{"compound": "AlN", "space_group": "F-43m", "system": "-3% uniaxial strain along [110]", "method": "LDA", "volume [A^3/atom]": 10.1, "experiment": "unstrained AlN (P63mc): volume = 10.43 Å³/atom (diffraction)"}
{"compound": "K6OPo2", "space_group": "P-3m1", "method": "r²SCAN+D3(BJ)-ATM", "volume [A^3/atom]": 33.5}
{"compound": "SrCaNiGa", "space_group": "R3m", "method": "r²SCAN", "phonon resistivity ρ_ph perpendicular to c at T = 300 K [micro-ohm cm]": 24.15, "phonon-limited resistivity along the c axis at 300 K [micro-ohm cm]": 38.04, "electron-phonon interaction constant lambda": 0.489, "electron mean free path at 300 K [nm]": 5.924}
{"compound": "YCuOTe", "space_group": "P4/nmm", "method": "HSE", "calculated minimum direct energy gap [eV]": 2.685}
{"compound": "Ag2Al2Se3Te", "space_group": "C2", "system": "-1% biaxial strain in the (001) plane", "method": "GGA-PBEsol", "volume [A^3/atom]": 25.2}
{"compound": "Zn2Si", "space_group": "Fm-3m", "system": "under biaxial strain of -1% in the (001) plane", "method": "LDA", "lowest q = 0 optical phonon frequency ν_opt (minus sign if imaginary) [1/cm]": 134.0}
{"compound": "PbZn4Te2Se3", "space_group": "Cm", "method": "GW (G0W0 from PBEsol)", "calculated minimum direct energy gap [eV]": 2.286}
{"compound": "V6AlSn", "space_group": "Pm-3", "method": "r²SCAN", "calculated band gap [eV]": 0.00}
{"compound": "rhombohedral Sb", "system": "under biaxial strain of -0.5% in the (11-20) plane", "method": "HSE", "remark": "without LO-TO splitting", "highest optical phonon frequency at Γ [1/cm]": 167, "experiment": "unstrained Sb (rhombohedral beta-phase (grey arsenic type), R-3m): highest zone-centre phonon = 149.2 cm⁻¹ (Raman spectroscopy)"}
{"compound": "Zn2STe", "space_group": "P3m1", "method": "PBEsol+D3(BJ)", "volume [A^3/atom]": 22.7}
{"compound": "GeSi4", "space_group": "R-3m", "method": "SCAN", "calculated band gap [eV]": 0.77, "experiment": "Si0.8Ge0.2 (alloy, amorphous): optical gap = 1.62 eV (film, hydrogenated (a-Si1-xGex:H), glow discharge)"}
{"compound": "BaAu2P2", "space_group": "I4/mmm", "method": "r²SCAN", "volume [A^3/atom]": 21.3}
{"compound": "TaVNi6", "space_group": "Cmmm", "method": "r²SCAN", "remark": "without LO-TO splitting", "highest optical phonon frequency at Γ [1/cm]": 284}
{"compound": "Be2Zn", "space_group": "Fd-3m", "method": "GGA-PBEsol", "remark": "without LO-TO splitting", "highest optical phonon frequency at Γ [1/cm]": 775}
{"compound": "wurtzite BP", "space_group": "P63mc", "system": "+0.5% biaxial strain in the (10-10) plane", "method": "GFN1-xTB (tight binding)", "volume [A^3/atom]": 12.1, "experiment": "unstrained BP (F-43m): volume = 11.68 Å³/atom (diffraction)"}
{"compound": "orthorhombic MgSiN2", "space_group": "Pna21", "system": "-2.4% uniaxial strain along [100]", "method": "HSE", "calculated minimum direct energy gap [eV]": 6.085, "experiment": "MgSiN2 (Pna21): smallest direct gap = 6.35 eV (film, optical transmittance)"}
{"compound": "TaSi3CGe3", "space_group": "R3m", "method": "r²SCAN", "average DOS within approximately ±0.2 eV of the Fermi level [states/eV per atom]": 0.373}
{"compound": "Ba2CuZn", "space_group": "R3m", "method": "rVV10", "cell length a [Å]": 4.550, "unit cell dimension c [Å]": 24.70, "volumetric mass density [g cm⁻³]": 4.540, "mean NN distance [Å]": 3.010}
{"compound": "ScAl3Si2O10", "space_group": "Pnn2", "method": "r²SCAN+rVV10", "calculated minimum direct energy gap [eV]": 5.556}
{"compound": "TiAuZn2", "space_group": "P4/mmm", "method": "MACE-MPA-0 (machine-learned potential)", "elastic stiffness constant C44 [GPa]": 73.96, "Poisson's ratio from the Hill-averaged bulk and shear moduli": 0.328}
{"compound": "Cu2SiTe3", "space_group": "Imm2", "method": "r²SCAN", "average DOS within approximately ±0.2 eV of the Fermi level [states/eV per atom]": 0.121}
{"compound": "ScMnPt2", "space_group": "I4/mmm", "system": "on the lattice of TiMnPt2", "method": "GGA-PBEsol", "average DOS within approximately ±0.2 eV of the Fermi level [states/eV per atom]": 0.540, "⟨v_F⟩ [10⁵ m/s]": 3.997, "spin polarization near the Fermi level [%]": -41.90, "largest local spin magnetic moment μ_spin [μB]": 3.555}
{"compound": "In3Au6BiSb2", "space_group": "P1", "method": "HSE", "calculated band gap [eV]": 0.00}
{"compound": "TiTa4", "space_group": "R-3m", "system": "(0001) plane strained biaxially by -3.6%, remaining dimensions unchanged", "method": "r²SCAN", "average DOS within approximately ±0.2 eV of the Fermi level [states/eV per atom]": 1.410, "elastic strain energy [meV/atom]": 65.10, "⟨σ_∥⟩ (tension positive) [GPa]": -17.57}